Computed values

Q: What does anisotropic Eliashberg theory in r2SCAN give for As$_{3}$Se$_{2}$ (R$\bar{3}$m) (remark: relaxed again to a c axis 11% longer than its try's)?
A: The T$_{c}$ (anisotropic Eliashberg, r2SCAN, any SOC correction included) is 0.8 K.

Task: estimate the HSE06+D3 result for K$_{2}$MgSn (P6$_{3}$/mmc).
Answer: formation enthalpy -0.2 eV atom⁻¹

Task: estimate the HSE06 hybrid DFT result for Cu$_{6}$HfITaTe$_{7}$ (R3m).
Answer: calculated bandgap 0.6 eV

Q: What does Boltzmann transport at a constant relaxation time (r2SCAN's bands fitted to HSE06's, with spin-orbit coupling) give for N$_{2}$Pt (Pa$\bar{3}$) (temperature: 600, bands: hse06, doping: 21)?
A: The thermoelectric power for 10²¹ electrons/cm³ at 600 K assuming a constant relaxation time is -247 uV/K, the conductivity mass for n-type doping of 10²¹ cm⁻³ at 600 K is 0.94 m0, the N$_{v}$*K* (n-type, n = 10²¹ cm⁻³, T = 600 K) is 21.0, the n-type PF_max (600 K, τ = 10 fs) is 183.4 μW/(cm K²), the maximum n-type power factor along the best axis at 600 K (τ = 10 fs) is 183.4 μW/(cm K²) and the n-type PF_best/PF_worst at 600 K and the optimal doping for the best axis is 1.0.

Q: What does r2SCAN meta-GGA give for a (110)-oriented O$_{6}$RhSbSn surface (P4$_{2}$nm)?
A: The E$_{surf}$ is 1.4 J/m2.

Task: estimate the r2SCAN+rVV10 result for TaTe$_{6}$V$_{2}$ (C2/m).
Answer: formation enthalpy -0.5 eV atom⁻¹

Q: What does r2SCAN meta-GGA give for Mg$_{10}$N (P$\bar{3}$m1)?
A: The bulk modulus is 46 GPa.

Q: What does r2SCAN meta-GGA give for a (10$\bar{1}$7)-oriented AlCaCu$_{2}$ surface (R$\bar{3}$m)?
A: The E$_{surf}$ is 1.1 J/m2.

Task: estimate the r2SCAN+U result for NiO$_{3}$Pt (R$\bar{3}$).
Answer: max. atomic moment 1.66 Bohr magnetons, μ_0M_s 0.00 T and energetic preference for ferromagnetism over the lowest-lying alternative ordering -4 meV per magnetic atom

Task: estimate the r2SCAN+rVV10 result for a (0001)-oriented Hg$_{3}$Mo$_{8}$Se$_{16}$ surface (R$\bar{3}$m).
Answer: E$_{surf}$ 0.2 J/m2

Q: What does r2SCAN meta-GGA give for Mg$_{3}$Mo$_{3}$N$_{10}$W$_{2}$ (R3m)?
A: The mass density is 8.35 g/cm3, the energy relative to competing phases is 23 meV per atom and the cohesive energy E$_{c}$ is 5.62 eV atom⁻¹.

Task: estimate the Boltzmann equation in r2SCAN+U, with Pt's mass set to 47.9 result for O$_{6}$Pt$_{2}$Ti (P4$_{2}$/mnm) (temperature: 300, mass of: Pt, mass: 47.9).
Answer: directionally averaged κ$_{L}$ at 300 K from the r2SCAN+U phonon BTE with one element's mass altered 32.59 W m⁻¹ K⁻¹, maximum directional κ$_{lat}$ at T = 300 K from the phonon BTE with r²SCAN+U force constants and an artificial mass for one element 38.25 W m⁻¹ K⁻¹, lowest directional κ$_{L}$ at 300 K (r2SCAN+U, phonon BTE, one element's mass altered) 29.76 W m⁻¹ K⁻¹, κ$_{L}$,max/κ$_{L}$,min at 300 K with the mass of one element modified (r²SCAN+U, BTE) 1.29, average isotopically pure lattice thermal conductivity at 300 K (BTE, r2SCAN+U, atomic mass of one element modified) 33.07 W m⁻¹ K⁻¹ and mean phonon Γ/ω at 300 K (r2SCAN+U BTE, atomic mass of one species altered) 0.72 %

Task: estimate the r2SCAN+rVV10 result for As$_{2}$SiZn (P$\bar{4}$m2) (temperature: 300).
Answer: lattice thermal conductivity κ$_{L}$ in the c direction at 300 K from the phonon BTE with the r2SCAN functional 23.49 W m⁻¹ K⁻¹
In experiments on As2SiZn (I-42d), the thermal conductivity is 14 W/(m K) (300 K).

Task: estimate the r2SCAN meta-GGA result for AuCsZn (R$\bar{3}$m).
Answer: atomic volume 34 A^3/atom

Task: estimate the r2SCAN meta-GGA result for AlGe$_{2}$K$_{3}$Li$_{2}$S$_{8}$ (P1).
Answer: bulk modulus 12 GPa

Task: estimate the r2SCAN meta-GGA result for Ba7Cd2Zn4Hf4O21 (C2/m).
Answer: formation enthalpy -2.8 eV atom⁻¹

Task: estimate the HSE06 hybrid DFT result for Bi$_{28}$Rb$_{4}$Sn$_{11}$Sr$_{28}$ (P23).
Answer: calculated direct band gap 0.80 eV

Task: estimate the r2SCAN meta-GGA result for a (11$\bar{2}$2)-oriented N$_{6}$Ta$_{4}$Zr surface (P6$_{3}$22).
Answer: E$_{surf}$ 2.4 J/m2

Q: What does r2SCAN meta-GGA give for O$_{2}$Zr (Pbcn)?
A: The mass density is 5.48 g/cm3 and the cohesive energy E$_{c}$ is 7.49 eV atom⁻¹.
When O2Zr (phase not stated) is measured, the density is 6 g/cm³ (ceramic) and the cohesive energy is 7.7 eV per atom (heat of atomization, solid oxide).

Task: estimate the r2SCAN+rVV10 result for Ge$_{2}$InP (Pmn2$_{1}$).
Answer: magnetization M 0.0 μB/atom

Task: estimate the PBE0 result for BaLa2O4 (Pnma).
Answer: static dielectric constant ε$_{0}$ 30

Task: estimate the r2SCAN+rVV10 result for the (102) surface of MgZnSe4 (P21/c).
Answer: E$_{surf}$ 0.6 J/m2

Q: What does HSE06 hybrid DFT give for BaF$_{2}$O$_{3}$W (P2$_{1}$)?
A: The magnetization M is 0.0 μB/atom.

Task: estimate the r2SCAN meta-GGA result for Sc4As3Se (Cmmm).
Answer: atomic volume 20 A^3/atom